DFT results

Q: What does LDA give for BaSrTi2O6 (BST50) (P4/mmm, tetragonal)?
A: The volume is 11.9 Å³ per atom.

Task: estimate the PBE result for Mg2CdZn2O5 (R3m, rhombohedral) (+1% uniaxial strain along [11-20]).
Answer: mean transverse strain -0.346 %

Q: What does r2SCAN give for an ultrathin sheet of ZnGa2S4 (zinc thiogallate)?
A: The mean in-plane Young's modulus of the sheet is 127.2 N/m.

Task: estimate the LDA (VWN) result for a sheet of NaGaSe2 (on the lattice of InGaSe2).
Answer: density of states within about 0.2 eV of the Fermi level 1.239 states/eV per atom

Q: What does MEAM (force field) give for CoNiAl2 (P4/mmm, tetragonal) (+1.5% shear strain between [100] and [001])?
A: The energy relative to the unstrained cell is 1.033 meV/atom and the shear stress is 1.861 GPa.

Task: estimate the r2SCAN result for TaPt2Si3 (Pmc21, orthorhombic).
Answer: density 11.88 g/cm³, mean distance to the nearest neighbour 2.456 Å, lattice constant a 3.564 Å, lattice constant b 9.337 Å, lattice constant c 5.507 Å and mean distance from the Ta site to its 10 nearest neighbours 2.721 Å

Q: What does PBE+D3(BJ) give for PbBi6Se10 (R-3m, rhombohedral) (remark: doubtful: the gap is so narrow that the bands may be inverted)?
A: The electron effective mass is 0.12 electron masses.

Q: What does PET-OMat-S (machine-learned potential) give for Ag2CuSn (P21/m) (-2.4% biaxial strain in the (001) plane)?
A: The energy relative to the unstrained cell is 2.902 meV/atom and the mean in-plane stress, positive in tension is -0.914 GPa.

Q: What does LDA give for tetragonal perovskite BTO (+3% biaxial strain in the (100) plane)?
A: The hole mass (harmonic mean over directions) is 1.138 m_e, the energy relative to the unstrained cell is 18.15 meV/atom and the mean in-plane stress, positive in tension is 7.126 GPa.

Q: What does PBE give for ordered Mg0.8Zn0.2O (I4/m, tetragonal)?
A: The lattice constant a is 6.748 Å, the lattice constant c is 4.262 Å, the density is 4.152 g/cm³ and the mean distance to the nearest neighbour is 2.114 Å.

Q: What does PBE give for Ta2CSi (R-3m)?
A: The density of states within about 0.2 eV of the Fermi level is 0.644 states/eV per atom and the mean Fermi velocity is 5.172 10⁵ m/s.

Task: estimate the PBE+D3(BJ) result for chalcopyrite CuGaSe2 (I-42d) (remark: doubtful: the gap is so narrow that the bands may be crossed or inverted).
Answer: calculated band gap 0.10 eV
In experiments on it, the band gap is 1.67 eV (chalcopyrite).

Task: estimate the PBE result for OsSi (osmium monosilicide) (P63/mmc, hexagonal) (started as NiAs type).
Answer: volume 14.8 Å³ per atom
Experiment gives OsSi (P213) a volume of 13.22 Å³/atom (diffraction).

Task: estimate the PBEsol result for LiAuS2 (Pnnm, orthorhombic).
Answer: hole mass (harmonic mean over directions) 1.029 m_e, shear modulus (Hill average) 10.58 GPa, Young's modulus (Hill average) 29.36 GPa, Poisson's ratio (Hill average) 0.387 and longitudinal speed of sound in a polycrystal 3.121 km/s

Task: estimate the PBEsol result for ilmenite-type MnGeO3 (R-3) (-2% uniaxial strain along [0001]).
Answer: mean transverse strain 0.518 %

Q: What does SevenNet-l3i5 (machine-learned potential) give for InAlSe3 (P63/mmc)?
A: The shear modulus (Hill average) is 18.12 GPa, the Young's modulus (Hill average) is 49.34 GPa, the elastic constant C11 is 81.25 GPa, the elastic constant C12 is 62.71 GPa, the elastic constant C13 is 37.84 GPa and the elastic constant C33 is 95.05 GPa.

Task: estimate the PBEsol result for delafossite LuAgO2.
Answer: lattice constant a 3.397 Å, lattice constant c 18.50 Å, density 8.482 g/cm³ and mean distance to the nearest neighbour 2.086 Å
In experiments on it, a = 3.409, c = 18.588 Å (powder XRD).

Q: What does r2SCAN+D3(BJ) give for Y3Sc4AlN8 (Pmmm) (remark: without LO-TO splitting)?
A: The highest zone-center phonon is 705 cm⁻¹.

Q: What does MACE-MPA-0+D3(BJ) (machine-learned potential) give for CsRbPt3S4 (Cmcm)?
A: The bulk modulus is 38 GPa.

Q: What does PBE give for WN2 (Fd-3m) (+4.5% uniaxial strain along [001])?
A: The lowest optical phonon at the zone centre (negative if imaginary) is 80.69 cm⁻¹.

Task: estimate the PBEsol result for K2S3 (Cmc21) (-3% biaxial strain in the (001) plane) (remark: doubtful).
Answer: mean electronic relative permittivity 4.640 and long-wavelength refractive index (mean over directions) 2.154

Q: What does GW (G0W0@PBE) give for ordered MoS1.5Te0.5 (P3m1, trigonal) (-1.5% uniaxial strain along [0001])?
A: The calculated band gap is 0.68 eV.

Task: estimate the PET-OMAD-S (machine-learned potential) result for In2GaPSb2 (I-4m2) (-1% uniaxial strain along [001]).
Answer: energy relative to the unstrained cell 0.426 meV/atom and uniaxial stress, positive in tension -0.449 GPa

Task: estimate the PBE result for ordered Si0.5Ge2.5N4 (Pm, monoclinic) (+2.4% uniaxial strain along [010], other dimensions held).
Answer: electron effective mass 0.26 electron masses